Simulation summary

r²SCAN+rVV10 predicts that Li2Al2SeS3 (space group #7) has a net magnetic moment μ of 0.0 μ_B/atom.
DFT (r2SCAN) gives ytterbium orthovanadate (space group #63) a volume per atom of 14 Å³/atom. In the lab, YbVO4 (I41/amd) shows a volume of 12.87 Å³/atom (diffraction).
DFT (r2SCAN) gives Cr4ZnSiB4 (space group #65) a largest local moment of 0.51 μB, a volume magnetization μ0M of 0.27 T, an absolute spin polarisation at the Fermi level of 45 % and a FM stabilisation energy against the most favourable competing order of 4 meV per magnetic atom.
r²SCAN+U predicts that YbOCl (space group R-3m) has an energy of the trivalent state relative to the divalent state of -2.79 eV per ion and a relative volume decrease for the 2+ → 3+ valence transition of 2.2 %.
DFT (PBEsol) gives Ca2HgTeO6 (space group #2) a net magnetic moment μ of 0.0 μ_B/atom.
DFT (r2SCAN) gives CuNiO2 (space group #152) a volume per atom of 9 Å³/atom.
r²SCAN+rVV10 predicts that MgUF6 (space group #148) has a theoretical direct gap Eg^dir of 1.40 eV.
r²SCAN+rVV10 gives Th2CS2 (space group P-3m1) a mass per unit volume of 7.20 g/cm^3, an energy relative to the most stable decomposition products of 382 meV per atom and a cohesive energy (E_coh) of 6.66 eV atom⁻¹.